Computed values

## AlKTe2 (I4/mcm, #140), (101) surface, 5.3-Å-thick slab
HSE06@PBE results
electron affinity: 1.96 eV

## AgInTe2 (silver indium telluride) (R3m, #160), substitutional Cu impurity at the Ag site, site fraction 1/7
PBE results
density of states within about 0.4 eV of the Fermi level: 0.219 states/eV per atom

## Hg6SeTe5 (P3m1), neutral Hg vacancy (site 2 of 6), 36-atom cell, from the pure elements
MACE-MPA-0 (machine-learned potential) results
defect formation energy: 1.02 eV

## CGe2Si (P3m1, #156)
LDA results
density of states within about 0.2 eV of the Fermi level: 0.197 states/eV per atom

## Ga2NAs (P3m1), (11-20) surface, 3.6 Å film
PBE results
remark: doubtful: it includes the strain energy of another functional's geometry
surface energy: 0.26 J/m2

## S4SnZr (P2/m, #10), sheet, 1L
B3LYP results
ionization energy: 7.39 eV

## HfN (hafnium nitride) (P6_3mc, #186)
rev-vdW-DF2 results
density of states within about 0.2 eV of the Fermi level: 0.694 states/eV per atom
mean Fermi velocity: 4.154 10⁵ m/s

## Heusler FeRu2Sn, (110) surface, 4.3-Å-thick slab
r2SCAN results
net moment: 1.20 μB/atom

## 2H-silicon carbide, (10-10) surface, slab thickness 5.3 Å, H-passivated
PBEsol results
ionization energy: 5.06 eV

## corundum-type indium(III) oxide, (0001) surface, 7.2-Å-thick slab
PBEsol+D3(BJ) results
ionization energy: 7.26 eV
experiment: In2O3 (Ia-3): ionisation energy 8.15 eV

## Ta2VC3 (Immm), (001) surface, 18.5 Å film
r2SCAN results
remark: doubtful: it includes the strain energy of another functional's geometry
surface energy: 3.60 J/m2

## LiGaO2 (lithium gallate) (Pna2_1, #33), substitutional Mn impurity at the Li site, site fraction 1/8
PBEsol results
remark: doubtful: the moment doesn't fit the electron count, so bands are partly filled on this k-mesh
theoretical widest gap near the Fermi level: 1.155 eV
theoretical gap between filled and empty levels: 0.000 eV
experiment: undoped LiGaO2 (Pna21): band gap 5.6 eV (powder, optical band gap)

## HfGe5N8 (I-4), neutral N vacancy (next to 3 Ge), 28-atom cell
r2SCAN results
theoretical widest gap near the Fermi level: 0.592 eV
theoretical gap between filled and empty levels: 0.000 eV

## Li2NbO6Ta (R3, #146), neutral Nb vacancy, supercell size: 40 atoms
PBE results
net spin moment of the cell: 5 μB
largest spin moment on one atom: 0.845 μB

## Tl2O (thallium(I) oxide) (R-3m, #166), sheet, 2 ML
LDA results
electron affinity: 4.22 eV

## ordered In0.75Ga0.25P (Cm, #8), (010) surface, 10.2-Å-thick slab
PBEsol results
ionization energy: 5.31 eV